Crystal, Symmetry, System, Method, Remark, Result, measured
MoPt2-type VPt₂, Immm, -, BEEF-vdW, -, volume per atom 14.9 A^3/atom, volume = 14.39 Å³/atom (diffraction)
LiCdBr3, C2/m, -, HSE06+D3(BJ), -, theoretical band gap E_g 4.05 eV, -
C11H24Cl6Ga2Te2, P-1, at 1 GPa, HSE06+D3, doubtful, conduction-band effective mass 2.35 m_0, -
Cu2RhCo4Ni, P4/mmm, -, DFT (PBEsol), without LO-TO splitting, highest Γ-point phonon frequency 282 cm⁻¹, -
Ru₂CuAl₆, C2/m, atomic ordering with C2/m symmetry, r2SCAN meta-GGA, -, enthalpy of formation -0.30 eV per atom, -
Hf₂NbIn, Cmcm, -, r2SCAN meta-GGA, -, enthalpy of formation -0.16 eV per atom, -
Cu₂In₃Sn, Cmmm, -, DFT (PBEsol), -, theoretical band gap E_g 0.00 eV, -
MgGd₃O, R-3m, -, SevenNet-0 (machine-learned potential), -, volume per atom 23.4 A^3/atom, -
gadolinium orthovanadate, P4/nbm, -, HSE12s, -, theoretical band gap E_g 4.19 eV, -
LuLiSn2, P4/nmm, -, r2SCAN meta-GGA, -, enthalpy of formation -0.44 eV per atom, -
WPt₄Ir₃, I4/mmm, -, DFT (PBEsol), -, volume per atom 14.7 A^3/atom, -
Na₆ZnSn₂, C2/m, -, r2SCAN meta-GGA, -, enthalpy of formation -0.23 eV per atom, -
Li₁₄MnCuO₉, P3, "(0001)-plane biaxial strain: +3%, cell clamped out of plane", r2SCAN+rVV10, "doubtful: the cells may be in different spin or electronic states, so their differences needn't come from the stated change", net magnetic moment μ 0.22 μB per atom, -
LiBaTeF, P4/nmm, -, HSE06 hybrid DFT, -, enthalpy of formation -2.51 eV per atom, -
Sr₂TiIrO₆, C2/m, -, DFT (PBEsol), -, enthalpy of formation -2.51 eV per atom, -
YNiSb, F-43m, +1.6% (001) biaxial strain, PET-MAD-S 1.6 (machine-learned potential), -, energy relative to the unstrained structure 6.901 meV/atom; ⟨σ_∥⟩ (tension positive) 3.134 GPa, -
Si₃GeC₄, Cm, ordered Cm structure with 33% unlike-atom pairs, DFT-LDA, doubtful: it includes the strain energy of another functional's geometry, enthalpy of formation -0.08 eV per atom, -
B2 scandium monoantimonide, -, -, HSEsol, -, theoretical band gap E_g 0.00 eV, -
PdCuZn₄, C2/m, -, r2SCAN meta-GGA, -, volume per atom 13.5 A^3/atom, -
Mg5PdIn, P4/mmm, -, DFT-LDA, -, theoretical band gap E_g 0.00 eV, -
PbMn₂Cl₆, P-31m, -2% [0001] uniaxial strain, r2SCAN meta-GGA, -, maximum local spin moment 4.527 Bohr magnetons; energy relative to the unstrained structure 0.955 meV/atom; axial stress under uniaxial loading (tensile positive) -0.588 GPa, -
RhPtAg₂Al₄, P4mm, -, DFT (PBEsol), -, enthalpy of formation -0.53 eV per atom, -
Hf₂MoCo₆Al₃, P4/mmm, -, BEEF-vdW, -, electronic DOS in a window of about ±0.4 eV centered on the Fermi energy 0.620 states/eV per atom; spin polarization ratio near the Fermi energy 6.23 %; maximum local spin moment 1.228 Bohr magnetons, -
LiO, Fm-3m, -, PBEsol+D3(BJ), -, theoretical band gap E_g 0.00 eV, "LiO (P63/mmc): optical gap = 3.0 eV (powder, 295 K, UV/Vis diffuse reflectance)"
RuPd₅, C2/m, -, r2SCAN meta-GGA, -, ρ 11.94 g/cm^3; average distance from each atom to its closest neighbor 2.721 Å; a-axis length 4.760 Å; lattice constant b 8.250 Å; unit-cell edge length c 4.753 Å; β (conventional cell) 109.4 °, -
C₂Cl₄N₃P, Cmcm, at p = 1 GPa, r2SCAN+rVV10, doubtful, conduction-band effective mass 3.34 m_0, -
antiperovskite Y₃TlC, -, -, r2SCAN meta-GGA, -, volume per atom 23.7 A^3/atom, -
Ag₃AuIn₈, I4₁22, -, r2SCAN meta-GGA, -, theoretical band gap E_g 0.00 eV, -
InAl₄N₂P₃, I-4m2, -, r2SCAN meta-GGA, -, enthalpy of formation -0.70 eV per atom, -
Ca2CdTe3, Immm, on the lattice of Ca2MgTe3, DFT (PBEsol), -, incompressibility 48 GPa, -
copper zinc tin selenide, I-42m, -, DFT-LDA, doubtful: it includes the strain energy of another functional's geometry, enthalpy of formation -0.35 eV per atom, Cu2ZnSnSe4 (I-4): formation enthalpy = -392 kJ/mol (calorimetry of direct synthesis from the elements)
BaSrAgSb, F-43m, -, AM05, -, volume per atom 32.8 A^3/atom, -